DFT results

## Fe3N2S in Imm2
r²SCAN results
calculated band gap: 0.00 eV

## Nb12CrGa5C6 in No. 8
r²SCAN results
calculated band gap: 0.00 eV

## Ba2SbI in No. 166
HSE06 results
calculated band gap: 1.62 eV

## bismuth orthoniobate (BiNbO4) in No. 9
HSE06 results
calculated band gap: 4.45 eV
experiment: BiNbO4 (Pnna): optical gap 3.08 eV (at an unstated temperature, by diffuse reflectance, on a polycrystal)

## ScMoO3 in No. 2
HSE06 results
calculated band gap: 2.71 eV

## SiSO4 in No. 1
r2SCAN+rVV10 results
calculated band gap: 1.77 eV

## Ce2ReN3 in Immm
r²SCAN results
calculated band gap: 0.00 eV

## Cu2RuS3 in No. 59
r2SCAN+rVV10 results
calculated band gap: 0.00 eV

## Cu3Ti2Os2O12 in No. 201
r2SCAN+U results
calculated band gap: 0.21 eV

## Fe3IrO6 in No. 206
HSE06 results
calculated band gap: 1.95 eV

## TiMn3RuP4 in No. 11
r2SCAN+rVV10 results
calculated band gap: 0.00 eV

## Na8CdIn6TiS16 in No. 10
DD-r2SCANH with spin-orbit coupling results
calculated band gap: 1.96 eV

## manganese(II) orthogermanate (Mn2GeO4) in No. 62
HSE06 results
calculated band gap: 2.85 eV

## MgZn2O3 in No. 9
r²SCAN results
calculated band gap: 2.03 eV
experiment: MgZn2O3 (alloy, P63mc): band gap 3.99 eV (film, optical transmission)

## LiLuScTaO6 in No. 146
an optimally tuned hybrid with spin-orbit coupling results
calculated band gap: 6.82 eV

## Tl2Cd3Te4 in No. 72
r2SCAN+rVV10 results
calculated band gap: 0.76 eV

## Y3MnO6 in No. 2
r2SCAN+U results
calculated band gap: 2.90 eV

## GeSe3S in No. 1
r2SCAN+rVV10 results
calculated band gap: 0.71 eV

## Ca2(C2O4)(O2) in No. 12
an optimally tuned hybrid results
calculated band gap: 5.64 eV

## CdSnBr6 in No. 148
GW (G₀W₀@HSE06) results
calculated band gap: 2.83 eV

## TiFe2Ni4Zn2Al3 in No. 164
PBEsol results
calculated band gap: 0.00 eV

## Ge2TaO6 in No. 7
r²SCAN results
calculated band gap: 1.00 eV

## Cu10W8O29 in No. 12
HSE06 results
calculated band gap: 1.01 eV

## tungsten(IV) telluride (WTe2) in No. 58
r2SCAN+rVV10 results
calculated band gap: 0.00 eV
experiment: WTe2 (1T', 6-layer polytype): band gap 0.06 eV (quantum spin Hall monolayer on bilayer graphene/6H-SiC, scanning tunneling spectroscopy)

## Y3O4 in No. 62
r²SCAN results
calculated band gap: 0.36 eV

## Rb2HfTeO6 in No. 225
r2SCAN+rVV10 results
calculated band gap: 2.93 eV

## trichromium tetroxide (Cr3O4) in No. 141
r2SCANh results
calculated band gap: 2.12 eV

## Cu3VO6 in No. 2
HSE06 results
calculated band gap: 2.21 eV

## HfTi2O6 in No. 12
HSE06 results
calculated band gap: 4.69 eV

## Cs3Cd2VSe6 in No. 15
r²SCAN results
calculated band gap: 1.05 eV

## ZrVZn in No. 129
r²SCAN results
calculated band gap: 0.00 eV

## V2MoO5 in Cc
r2SCAN+U results
calculated band gap: 0.89 eV